DFT results

B2AsSb in R3m, +2% uniaxial strain along [0001], other dimensions held / GGA-PBE / strain energy 5.283 meV atom⁻¹ / uniaxial stress σ (positive in tension) 5.070 GPa
K4ZnAsP in R3m, +1.5% uniaxial strain along [11-20] / GGA-PBEsol / average electron effective mass 0.25 m0
yellow InI3, +3% biaxial strain in the (001) plane / PET-MAD-S 1.6+D3(BJ) (machine-learned potential) / strain energy 2.854 meV atom⁻¹ / average in-plane stress (σxx + σyy)/2 (tensile > 0) 0.322 GPa
low quartz (SiO2) / MS2 / ΔE (vs. P3221 phase) 0.00 meV atom⁻¹
LaSb5O12 in R-3m, +1% biaxial strain in the (0001) plane / PET-OMat-S (machine-learned potential) / strain energy 2.068 meV atom⁻¹ / average in-plane stress (σxx + σyy)/2 (tensile > 0) 2.228 GPa
Ga2Al5As7 in C2, C2 order with 48% unlike pairs / GFN1-xTB (tight binding) (remark: without LO-TO splitting) / top zone-centre optical mode 347 cm⁻¹
fluorite CaF2, +1% biaxial strain in the (111) plane / GGA-PBE / average electron effective mass 0.56 m0
MgInP2C2 in Pmm2 / DFT-LDA / enthalpy of formation 0.4 eV atom⁻¹
ZrCl4 in P2/c, -4.5% uniaxial strain along [010], other dimensions held / DFT-LDA / average electron effective mass 2.81 m0
ordered In1.5Ga1.5N2Sb in Cm, -1.5% biaxial strain in the (100) plane / GGA-PBEsol / longest In bond length in the first coordination shell 2.210 angstrom / ε⊥ (normal to the (100) plane) 1.235 %
Sr2HfSnO6 in I4/m / MACE-MPA-0 (machine-learned potential) / wavenumber of the lowest-lying optical phonon at the Brillouin zone centre (negative if imaginary) -75.18 cm⁻¹
Pd2Ge in P63/mmc, at 12 GPa / GGA-PBE / density of states N(E) averaged over approximately EF ± 0.2 eV 0.480 states/eV per atom
Pd in Fd-3m / MEAM (force field) / cell volume per atom 16 Å3/atom; vs observed: Pd (Fm-3m): volume = 14.71 Å³/atom (diffraction)
C in R-3 / SCC-DFTB (tight binding) / calculated smallest direct gap 6.029 eV; vs observed: C (diamond, Fd-3m): smallest direct gap = 7.3 eV (Γ25'v to Γ15c)
In2PAs in Pm, -0.5% biaxial strain in the (001) plane / GGA-PBE (remark: doubtful: the gap is so narrow that the bands may be crossed or inverted) / calculated smallest direct gap 0.133 eV
hexagonal La2O3 in P-3m1, +3% biaxial strain in the (0001) plane / HSE / calculated smallest direct gap 5.401 eV; vs observed: La2O3 (C-form, Ia-3): optical gap = 5.6 eV (film, onset of strong absorption, UV absorption edge)